DFT results

rock-salt VC (Fm-3m), (001)-plane biaxial strain: +1% by SCAN -> V/N 9.0 Å³/atom [expt.: unstrained VC (Fm-3m): volume = 9.14 Å³/atom (diffraction)]
Al3Cu intermetallic (I4/mmm) by PBE+D3(BJ) -> calculated band-gap energy 0.00 eV
HfSn3S7Se (Pm) by SevenNet-0+D3(BJ) (machine-learned potential) -> E_form -0.80 eV atom⁻¹
ordered Na0.75Li0.25S (P-3m1) by SevenNet-l3i5+D3(BJ) (machine-learned potential) -> bulk elastic modulus 31 GPa
lead tin oxide (PbSnO2) (P4mm), +2% axial strain in the [001] direction by SevenNet-l3i5+D3(BJ) (machine-learned potential) -> E_strained − E_unstrained 0.792 meV per atom, σ_uniaxial (tensile > 0) 0.671 GPa
WTiS2Te2 (P-6m2) by PBE+D3(BJ) -> density of electronic states g(E) within roughly 0.2 eV on either side of the Fermi level 0.649 states/eV per atom, near-E_F spin polarization 30.96 %, maximum atom-resolved spin moment 0.168 Bohr magnetons
zirconium silver silicide (ZrAgSi2) (P4/nmm) by DFT (PBE) -> calculated band-gap energy 0.00 eV
2H-Ge, +1% axial strain in the [11-20] direction by Tersoff (force field) -> E_strained − E_unstrained 1.003 meV per atom, σ_uniaxial (tensile > 0) 1.425 GPa
B2 CoAl (Pm-3m) by rSCAN -> density of electronic states g(E) within roughly 0.2 eV on either side of the Fermi level 0.410 states/eV per atom, average Fermi velocity 3.776 10⁵ m/s, near-E_F spin polarization 61.16 %, maximum atom-resolved spin moment 0.216 Bohr magnetons
BaScAg2Sb4 (P4mm) by PET-OMAD-S (machine-learned potential) -> E_form -0.52 eV atom⁻¹
Au2ZnSiSe4 (I-4) by DFT-LDA -> V/N 22.8 Å³/atom
TaReS2Se2 (P3m1) by AM05 -> density of electronic states g(E) within roughly 0.4 eV on either side of the Fermi level 0.658 states/eV per atom, maximum atom-resolved spin moment 0.018 Bohr magnetons
TaAsSi (P3_212) by DFT (PBEsol) -> V/N 15.3 Å³/atom [expt.: TaAsSi (P4/nmm): volume = 16.03 Å³/atom (diffraction)]
α-GeTe (R3m) by DFT (PBE) -> calculated direct band gap 0.743 eV
cubic CdTe (F-43m), +1.2% axial strain in the [001] direction by Stillinger-Weber (force field) (remark: without LO-TO splitting) -> highest-frequency Γ mode without LO–TO splitting 169 cm-1 [expt.: unstrained CdTe (F-43m): highest zone-centre phonon = 141 cm⁻¹ (Raman scattering)]
La2PbSnS6 (P21/c), -3.6% uniaxial strain along [100] by DFT (PBEsol) -> cell parameter a 9.416 Å, unit-cell parameter b 6.751 Å, unit-cell parameter c 7.596 Å, mass density 5.476 g/cm3, average nearest-neighbor distance 2.652 Å, d_min(Sn–first shell) 2.470 Å
gadolinium cobalt silver boride (GdCoAgB2) (I-4m2) by PET-OMat-S (machine-learned potential) -> E_form -0.03 eV atom⁻¹
Co2Au2In3Al3 intermetallic (Pm) by DFT-LDA -> calculated band-gap energy 0.00 eV
InGa2N3 (Cm), +1% biaxial strain in the (100) plane by DFT (PBE) -> average electron effective mass 0.08 m_0
Cs2SiCl3I3 (R3m), in the Cs2GeCl3I3 lattice by rSCAN -> calculated direct band gap 1.407 eV
cesium bismuth tantalum chloride (Cs4BiTaCl12) (R-3m) by PBE+D3(BJ) -> V/N 32.7 Å³/atom
GaIn2BN4 (P3m1) by DFT (PBEsol) -> V/N 12.0 Å³/atom
ordered Sr0.75Ca0.25Si2 (R32) by SevenNet-0 (machine-learned potential) -> E_form -0.37 eV atom⁻¹
CsBrF (I4/mmm), (001)-plane biaxial strain: +1.5% by DFT (PBEsol) -> strain perpendicular to the (001) plane -0.673 %
ordered Ba0.25Ca0.75 (Fm-3m) by PBE+SOC (remark: doubtful) -> density of electronic states g(E) within roughly 0.2 eV on either side of the Fermi level 1.581 states/eV per atom, average Fermi velocity 2.150 10⁵ m/s
yttrium indium nitride (YInN2) (Cm), (010)-plane biaxial strain: +2.4% by DFT-LDA -> calculated band-gap energy 0.90 eV
magnesium cadmium tin oxide (MgCdSn2O4) (P4mm) by rev-vdW-DF2 -> calculated band-gap energy 0.70 eV
W3MoSe6Te2 (Pmm2), +1% axial strain in the [001] direction by PBE+D3(BJ) -> cell parameter a 3.331 Å, unit-cell parameter b 13.06 Å, unit-cell parameter c 5.827 Å, mass density 9.017 g/cm3, average nearest-neighbor distance 2.568 Å, d_min(W–first shell) 2.535 Å
VBrCl (Cm), -0.5% axial strain in the [100] direction by PBE+D3(BJ) -> cell parameter a 6.016 Å, unit-cell parameter b 3.678 Å, unit-cell parameter c 6.018 Å, mass density 4.149 g/cm3, average nearest-neighbor distance 2.507 Å, d_min(Br–first shell) 2.579 Å
lead cadmium selenide (PbCdSe2) (R-3m) by DFT (PBEsol) -> minimum optical phonon frequency ω_min at the Γ point (imaginary modes negative) 62.35 cm-1
tungsten molybdenum nitride (W4Mo3N7) (P-6m2), P-6m2 ordering, 7% unlike pairs by PET-OMat-S (machine-learned potential) -> E_rel (reference: P-6m2 ordering, 21% unlike pairs) 2.169 meV per atom
InBN2 (P3m1) by MACE-MPA-0 (machine-learned potential) -> minimum optical phonon frequency ω_min at the Γ point (imaginary modes negative) 205.2 cm-1